Simulation summary

Crystal	Symmetry	System	expt.	Theory	Remark	Result
(100)-oriented KGeNO surface	Pca2_1, No. 29	8.6 Å thick layer	-	DFT (LDA)	doubtful: it includes the strain energy of another functional's geometry	specific surface energy 1.00 J/m^2
Ca2PbI6	P-31m, No. 162	atomically thin sheet, 1L nanosheet	-	HSE06+D3	-	calculated band gap E_g 4.33 eV
RhCo2NiAl4	R-3m, No. 166	-	-	DFT-PBEsol	-	a-axis length 4.071 angstrom; length of lattice vector c 19.97 angstrom; ρ_calc 6.735 g/cm3; mean nearest-neighbour distance 2.462 angstrom; min. internuclear distance 2.454 angstrom
Cs2NbCl4I2	I4/mmm, No. 139	-	-	DFT (r2SCAN)	-	electronic DOS in a window of about ±0.2 eV centered on the Fermi energy 1.103 states/eV per atom
(110)-oriented BaPdGa surface	P2_13, No. 198	9.6 Å thick layer	-	SevenNet-0 (machine-learned potential)	-	specific surface energy 0.40 J/m^2
(11-20)-oriented iridium trioxide surface	R-3c, No. 167	12.0 Å thick layer	-	DFT-PBEsol	-	calculated band gap E_g 0.00 eV
PbFCl-type cerium oxychloride	-	neutral oxygen vacancy defect (v_{O}), 24-atom supercell, elemental reference states	-	DFT-PBEsol	-	E_form 6.35 eV
(100)-oriented SrAg2Al2 surface	I4/mmm, No. 139	4.3 Å thick layer	-	SCAN+rVV10	doubtful: it includes the strain energy of another functional's geometry	specific surface energy 1.12 J/m^2
(10-10)-oriented PdNi2Au3Sn6 surface	P-3m1, No. 164	7.1 Å thick layer	-	DFT-PBEsol	-	electronic DOS in a window of about ±0.2 eV centered on the Fermi energy 0.541 states/eV per atom
LaAgSb2	P4/nmm	neutral Sb vacancy (8-fold site), 32-atom cell, from the pure elements	-	DFT-PBEsol	-	E_form 1.42 eV
(10-11)-oriented Ir3Zn2 surface	R-3m, No. 166	4.7 Å thick layer	-	DFT-PBEsol	-	electronic DOS in a window of about ±0.2 eV centered on the Fermi energy 1.328 states/eV per atom
BeV2O6	C2	neutral O vacancy (site 1 of 3), 36-atom cell	-	DFT (r2SCAN)	-	total spin magnetic moment of the cell 2 Bohr magnetons
Ba8Pd3Cu	R-3m, No. 166	neutral interstitial palladium (Pd_{i}), simulation box of 24 atoms	-	r²SCAN+D3(BJ)-ATM+SOC	-	electronic DOS in a window of about ±0.4 eV centered on the Fermi energy 0.670 states/eV per atom
NbMn8Ru3	P3m1	neutral Ru vacancy (next to 12 Mn, 3 Nb and 1 Ru), 36-atom cell, from the pure elements	-	DFT-PBEsol	-	E_form 3.72 eV
Zr6RhSn	Pm-3	Cu substituting for Rh, 1 in 4	-	DFT-PBEsol	-	substitution energy 1.19 eV
MgHf2Ni2	-	thin film exposing the (100) face, thickness: approx. 7 Å, indexing: ordered cell, substitution: Sc for outermost Hf	-	OFR2	-	work function 3.56 eV
W3Mo	I4/mmm	(100) surface, 6.7 Å film	-	HSE12s	-	calculated band gap E_g 0.00 eV
ilmenite nickel titanate	R-3, No. 148	-	saturation moment per atom 0.446 μB (in a saturating field, 1.5 K, pulsed-field magnetisation)	hybrid DFT (HSE06)	-	magnetic moment per atom 0.40 μB/atom
Sr3Mg9Zn2	Immm, No. 71	-	-	DFT (r2SCAN)	-	electronic DOS in a window of about ±0.4 eV centered on the Fermi energy 0.540 states/eV per atom
Sc2VAsO8	I-4m2, No. 119	-	-	mBEEF	-	m_h* (harmonic average over directions) 4.096 m₀
Sr2OsO6	P-3, No. 147	neutral strontium vacancy defect (v_{Sr}), 27-atom supercell, elemental reference states	-	MACE-MPA-0 (machine-learned potential)	-	E_form 6.93 eV
(100)-oriented SrScSb surface	P4/nmm, No. 129	11.3 Å thick layer	-	DFT (r2SCAN)	-	specific surface energy 0.81 J/m^2
Nb2PdAl3	P6_3/mmc, No. 194	hafnium replacing niobium (Hf_{Nb}), 1 in every 12 substituted	-	DFT (LDA)	doubtful: it includes the strain energy of another functional's geometry	substitution energy -0.19 eV
MoAlN2	P3m1, No. 156	carbon replacing nitrogen (C_{N}) (next to 3 Al and 1 Mo), 25% C doping	-	PBEsol+DMFT	-	max. long-lived d moment (PM state) 0.265 Bohr magnetons; maximum instantaneous local moment of a d shell 1.822 Bohr magnetons